Compound	Symmetry	System	Functional	Remark	Calculated band gap [eV]	measured
HfTiS4	P2/m	sheet, 2 layers	PBE+D3(BJ)	-	0.30	-
(010)-oriented BCo2PW2 surface	Pmn21, orthorhombic	11.7 Å thick film	PBEsol	-	0.00	-
Na3Nb2O9Ta	P-3m1, trigonal	-	HSE06@PBE	-	3.66	-
Ca5GeO2SnSr	Amm2, orthorhombic	-	HSEsol	doubtful: the step to a band edge, which was taken from another method's bands, may not hold here	0.00	-
I4S3Sb4Se	Pm, monoclinic	-	HSE06@PBE	-	2.05	-
BaSnF4 (barium tetrafluorostannate)	P4/nmm, tetragonal	-	PBE+D3(BJ)	-	3.54	-
Sr4Ca4Sn3Ge	Pm	-	RPBE+D3	-	0.32	-
zinc-blende GaN	F-43m	(110) surface, 4.8 Å film	PBE0@PBE	-	3.12	bulk GaN (cubic, F-43m): band gap = 3.23 eV (300 K)
TaWMo	-	(100) film, about 8 Å thick (on the ordered crystal's own axes), with Ti for the outermost Mo	LDA	-	0.00	-
InI (indium(I) iodide)	Cmcm, orthorhombic	sheet, thickness of 2 layers	PBEsol	-	1.63	-
(110)-oriented B1 lanthanum antimonide surface	-	9.1 Å thick film	r2SCAN	doubtful: so small a gap may close between the k-points	0.09	bulk LaSb (NaCl type, Fm-3m): band gap = 0 eV (a metal, no gap)
(110)-oriented Cl2KRb surface	P4/mmm, tetragonal	12.5 Å thick film	HSEsol	-	6.14	-
NbS5Se3W3	Cm, monoclinic	sheet, number of layers: 1	r2SCAN	-	0.00	-
t-hafnium oxide	-	-	HSE06@PBE	-	6.40	HfO2 (monoclinic, P21/c): band gap = 5.7 eV
CdHgSe4Zn2	Pm, monoclinic	-	PBEsol	-	0.17	-
BiRuY	F-43m, cubic	-	PBE	-	0.00	-
Mo2S3Se	P21/m, monoclinic	sheet, number of layers: 1	r2SCAN+D3(BJ)	-	1.73	Mo2S3Se (alloy, P63/mmc): optical gap = 1.79 eV (1 layer, photoluminescence)
MgSc6HfO12	C2	-	HSE06	-	5.38	-
Ga3PAs2	Imm2	(010) surface, 18.0 Å film	HSE06	-	1.70	-
BeS3Zn2	P3m1, trigonal	-	PBEsol	-	2.74	-
ZrN (zirconium nitride)	P63/mmc, hexagonal	(10-10) surface plane, 11.0 Å thick film	PBEsol	-	0.00	bulk ZrN (Fm-3m): band gap = 0 eV (a metal, no gap)
IrS4Ta	Pmn21, orthorhombic	sheet, thickness of 2 layers	PBE+D3(BJ)	-	0.28	-
GaInSe2	R3m, rhombohedral	-	PBE0@PBE	-	1.52	-
Mo2W3	C2/m, monoclinic	-	PBE+rVV10L	-	0.00	-
(100)-oriented tetragonal rutile tin dioxide surface	-	7.2 Å thick film	LDA	-	1.50	bulk SnO2 (rutile, P42/mnm): band gap = 3.7 eV
NiSi (nickel monosilicide)	Pmmn, orthorhombic	(010) surface plane, 8.2 Å thick film	r2SCAN	-	0.00	bulk NiSi (Pnma): band gap = 0 eV (a metal, no gap)
Al3As4GaIn2Sb2	Cm, monoclinic	-	r2SCAN	-	0.98	-
LiAuO	I4/mmm	-	HSE06+D3(BJ)-ATM	-	1.89	-
C4GeSn5	R3m, rhombohedral	-	BLYP	-	0.00	-
Ga2SeS	P-3m1	-	PBE+D3(BJ)	-	1.20	-
alpha-cristobalite SiO2	P41212	-	HSEsol	-	7.28	SiO2 (amorphous, fused silica): band gap = 8.9 eV
GeSi	Pmm2, orthorhombic	-	LDA	-	0.47	Si0.5Ge0.5 (alloy, amorphous): optical gap = 1.43 eV (film, hydrogenated a-Si,Ge:H, about 50 at.% Ge, magnetron sputtered, Tauc plot)